| Compound | Symmetry | Case | Theory | Remark | Result | expt. |
|---|---|---|---|---|---|---|
| α-OPb | - | ε_[100] = +1.6%, uniaxial | rVV10 | - | mean atomic volume 20.8 A^3/atom | unstrained OPb (P4/nmm): volume 19.83 Å³/atom (295 K, diffraction) |
| InGaSbAs | P4/nmm | - | PBEsol | doubtful | density of states within about 0.4 eV of the Fermi energy 0.380 states/eV per atom | - |
| monoclinic Au₂Pt | C2/m | ε_[100] = -1.2%, uniaxial | PBEsol | doubtful | E_strain 0.575 meV/atom | - |
| akimotoite (MgSiO3) | R-3 | +4.5% uniaxial strain along [0001] | r2SCAN | - | strain averaged over the two transverse directions -0.483 % | - |
| tetragonal GaNiTa | I4mm | - | PBEsol | - | ΔHf -0.33 eV atom⁻¹ | - |
| rhombohedral Ag₂CdCl₆Sr | R3 | - | SCAN | doubtful: it includes the strain energy of another functional's geometry | ΔHf -1.48 eV atom⁻¹ | - |
| trigonal PtS₂Se₂Ti | P3̄m1 | 6 GPa | rVV10 | without LO-TO splitting | top zone-centre optical mode 341 cm^-1 | - |
| tetragonal InRu₃V₂ | P4/mmm | - | HSE06 | - | lowest optical phonon frequency at Γ (imaginary shown as negative) 93.27 cm^-1 | - |
| L12 Pd₃Pt | - | biaxially strained by -3% in the (001) plane | PET-OMat-S (machine-learned potential) | - | E_strain 13.09 meV/atom; mean biaxial stress (tension positive) -5.213 GPa | - |
| monoclinic Hg₂SSeTe₂Zn₂ | Pm | - | HSE06 | - | theoretical energy gap 0.31 eV | - |
| monoclinic LuS₄Ta | C2/c | - | HSE06 | - | theoretical energy gap 1.13 eV | - |
| orthorhombic SbTa₂Ti | Ama2 | - | r2SCAN | doubtful: the average over energy may be far from the value at the Fermi level itself, and can even change the other way | density of states within about 0.2 eV of the Fermi energy 0.980 states/eV per atom | - |
| hcp In | - | - | LDA | - | in-plane ρ0 × λ (⊥ c) 8.072 10⁻¹⁶ Ω m²; product of resistivity and electron mean free path along the c direction 6.563 10⁻¹⁶ Ω m² | - |
| trigonal O₉Pb₃SnZr₂ | P3m1 | in the Pb₃Zr₂TiO₉ lattice | M06-SX | - | theoretical direct band gap 4.435 eV | - |
| tetragonal Mo₂NiRu | I4/mmm | - | MACE-MPA-0 (machine-learned potential) | - | Voigt–Reuss–Hill shear modulus 99.41 GPa; Hill-averaged Young's modulus 263.4 GPa; E − E(P4/mmm) -17.65 meV/atom; ν (Hill average) 0.325; polycrystalline P-wave velocity 6.083 km/s; polycrystalline transverse sound velocity 3.099 km/s | - |
| rhombohedral AlInS₃ | R3c | - | PET-OMat-S (machine-learned potential) | - | mean atomic volume 19.9 A^3/atom | - |
| monoclinic As₃ScSe₄Te₂ | Cm | - | r2SCAN+D3(BJ) | - | mh* (harmonic average over directions) 0.360 m_e | - |
| trigonal CGe₁₂Si₃ | P3m1 | - | HISS | - | theoretical energy gap 0.00 eV | - |
| tetragonal Co₃TaTi₄ | P4/mmm | ε_[110] = -0.8%, uniaxial | PBEsol | - | density of states within about 0.2 eV of the Fermi energy 1.042 states/eV per atom; E_strain 0.403 meV/atom; longitudinal stress in uniaxial tension (+) or compression (−) -1.077 GPa | - |
| cubic C₄Ti₃V | Pm3̄m | - | PET-OMAD-S (machine-learned potential) | - | mean atomic volume 9.6 A^3/atom | - |
| orthorhombic O₇Si₂SrTi | Cmcm | ε_[001] = +1.5%, uniaxial | MS1 | - | theoretical energy gap 4.29 eV | - |
| cubic Hg₄S₃Se | P4̄3m | - | PBEsol | - | largest normal-mode wavenumber at the simulation cell's Brillouin-zone center 260.7 cm^-1; mixing enthalpy with respect to F4̄3m HgSe and F4̄3m HgS 3.920 meV/atom | - |
| triclinic AlAsIn₃P₂Sb | P1 | uniaxial ε_[010] = +2%, ε⊥ = 0 | PBEsol | - | lowest optical phonon frequency at Γ (imaginary shown as negative) 56.24 cm^-1 | - |
| trigonal Cs₂H₆Sn | P3̄m1 | - | LDA | - | Voigt–Reuss–Hill shear modulus 13.29 GPa; Hill-averaged Young's modulus 33.28 GPa; single-crystal elastic constant C11 45.98 GPa; single-crystal elastic constant C12 16.69 GPa; single-crystal elastic constant C13 13.65 GPa | - |
| tetragonal Pd₂Ti | I4/mmm | ε_[100] = +2%, uniaxial | HSE06 | - | theoretical energy gap 0.00 eV | - |
| BeHg4Se5 | I-4 | +2% biaxial strain in the (001) plane | PET-OMAD-S (machine-learned potential) | - | lowest optical phonon frequency at Γ (imaginary shown as negative) 23.45 cm^-1 | - |
| tetragonal BiGeIO₂ | I4mm | - | r2SCAN | - | onset of the high-absorption region (α ≥ 10/μm) 3.205 eV; optical reflectivity at a wavelength of 589 nm 23.30 %; index of refraction n for 589 nm light 2.866; optical extinction coefficient at a wavelength of 589 nm 0.000; index of refraction n for 193 nm light 1.747; optical extinction coefficient at a wavelength of 193 nm 1.767 | - |
| tetragonal BiCuOSe | P4/nmm | biaxially strained by +1.5% in the (001) plane | PBEsol | - | mean atomic volume 17.0 A^3/atom | - |
| tetragonal NiPtW | I4mm | - | r2SCAN | - | density of states within about 0.2 eV of the Fermi energy 0.853 states/eV per atom; Fermi velocity averaged over the Fermi surface 3.819 10⁵ m/s; ħω_p (directional average) 5.782 eV; basal-plane Drude plasma energy ħω_p 6.297 eV; ħω_p,c 4.582 eV; mean ρ0 × λ over crystal directions 7.286 10⁻¹⁶ Ω m² | - |
| tetragonal InLiS₂ | P4̄m2 | - | HSE06 | - | theoretical energy gap 2.99 eV | InLiS2 (Pna21): band gap 3.57 eV (298 K) |
| WCo2 | Immm | - | PBEsol+SOC | - | magnetization M 0.26 μB/atom | - |
| cubic Al₄NbTi | F4̄3m | - | WC | - | ΔHf -0.30 eV atom⁻¹ | - |